DFT results

When rock-salt GaN (Fm3̄m) is calculated with DFT (r2SCAN), the volume per atom is 9.4 Å^3/atom. Experimentally, GaN (P63mc) has a volume of 11.52 Å³/atom (diffraction).
We ran PBE+D3(BJ) on a 2D form of monoclinic ordered In₀.₅Ga₀.₅Te (Pm) (1 ML) and found that its CBM effective mass is 0.29 m_e.
We ran r²SCAN+rVV10 on a 2D form of monoclinic TaSnSe₄ (P2/m) (2-layer-thick film) and found that its work function Φ is 5.43 eV.
We ran PET-MAD-S 1.6 (machine-learned potential) on a (112̄0) slab of WC-type NbN (8.8 Å thin film) and found that its surface formation energy is 3.32 J/m2.
We ran DFT (r2SCAN) on a (112̄0) slab of hexagonal HfNbC₂ (P6̄m2) (9.6 Å thin film) and found that its mean nearest-neighbour (NN) spacing is 2.177 angstrom, its vertical distance between the film's topmost and bottommost nuclei is 8.023 angstrom and its minimum distance between any two atoms is 2.066 angstrom.
We ran DFT-PBE on a neutral Li vacancy defect (site 2 of 2) in rhombohedral Li₂TaNbO₆ (R3) (40-site supercell) and found that its calculated largest E_g near the Fermi energy is 3.254 eV and its calculated E_gap (HOMO-LUMO) is 0.000 eV.
When a (100) slab of monoclinic InGaO₃ (C2/m) (6.5 Å thin film) is calculated with PBEsol+D3(BJ) (remark: doubtful: it includes the strain energy of another functional's geometry), the surface formation energy is 0.83 J/m2.
When orthorhombic ScTaGe₄ (F222) is calculated with DFT-PBE, the formation energy is -0.33 eV atom⁻¹.
We ran DFT-PBE on a (0001) surface slab of TaSi₂ (thickness ≈ 9 Å, Mo substituted for the outermost Ta) and found that its D(E) averaged from about 0.2 eV below to about 0.2 eV above E_F is 0.631 states/eV per atom.
We ran HSE06@PBE on a sheet of β-GaS (P63/mmc) (4 layers) and found that its ionization potential is 6.22 eV. Experimentally, GaS (P63/mmc) has an ionisation energy of 6.5 eV.
When a (001) slab of monoclinic AgCuF₄ (P2₁/c) (5.7 Å thin film) is calculated with DFT-PBE (remark: doubtful: the gap is so narrow that the bands may be crossed or inverted), the calculated energy gap is 0.08 eV.
We ran DFT-PBEsol on KCuS2 (Cmcm) and found that its formation energy is -0.56 eV atom⁻¹.